## orthorhombic InYN2 in Pna21
r2SCAN results
E_form: -0.9 eV per atom

## Cs4Mg3F10 in I4/mmm
HSE06 results
calculated E_g^dir: 8.74 eV

## monoclinic RuAsTe in P21/c
r2SCAN results
shear modulus G: 93 GPa
Young's modulus (Y): 225 GPa

## hexagonal AlPdGd in P-62m
PBE results
net magnetic moment μ: 0.0 μB per atom

## CaMnTc2O6 in R3
HSE06 results
maximum local moment m_max: 4.21 μB
saturation magnetization: 0.51 T

## hexagonal In2ZnYb2Li in P-6m2
r2SCAN results
net magnetic moment μ: 0.0 μB per atom

## Li14Mg2Si3 in R3m
PBE results
E_form: -0.2 eV per atom

## c-boron nitride
r2SCAN results
average volume per atom: 6 Å^3/atom
experiment: volume 5.91 Å³/atom (diffraction)